* PbHgS2 (P-4m2, tetragonal): PBE (remark: doubtful: the cell is unstable against strain in DFT) C11 53.39 GPa, C12 30.49 GPa, C13 37.94 GPa, C33 50.23 GPa, C44 -16.27 GPa
* LaScO3 (P3m1, trigonal): r2SCAN (remark: doubtful: the cell is unstable against strain in DFT) C11 195.3 GPa, C12 157.9 GPa, C13 79.71 GPa, C33 139.1 GPa, C44 64.43 GPa
* InPb (Pm-3m, cubic): PET-OMAD-S (machine-learned potential) C11 43.00 GPa, C12 44.69 GPa, C44 12.85 GPa
* Ag2S (Fm-3m, cubic): PBEsol (remark: doubtful) C11 89.13 GPa, C12 79.00 GPa, νH 0.443, aggregate compressional wave velocity VP 3.617 km s⁻¹
* Cu2O (Pn-3m): PBE (remark: doubtful) C11 122.8 GPa, C12 104.8 GPa, νH 0.465, aggregate compressional wave velocity VP 4.523 km s⁻¹; vs observed: C11 121 GPa (cuprite, simple cubic, quoted earlier experiment), C12 105 GPa, Poisson's ratio 0.455 (Cu2O type, Hill average from single-crystal elastic constants, ultrasonic pulse), longitudinal speed of sound 4.5 km/s (single crystal)
* AlVO4 (I41/a, tetragonal): PET-OMAD-S (machine-learned potential) C11 312.4 GPa, C12 138.2 GPa, C13 70.59 GPa, C33 37.10 GPa, C44 34.33 GPa
* MgPdZn2 (Fm-3m, cubic): PET-OMat-S (machine-learned potential) C11 87.90 GPa, C12 91.68 GPa, C44 71.74 GPa
* TaSTe (F-43m, cubic): PBEsol (remark: doubtful: the cell is unstable against strain in DFT) C11 13.66 GPa, C12 67.47 GPa, C44 -10.26 GPa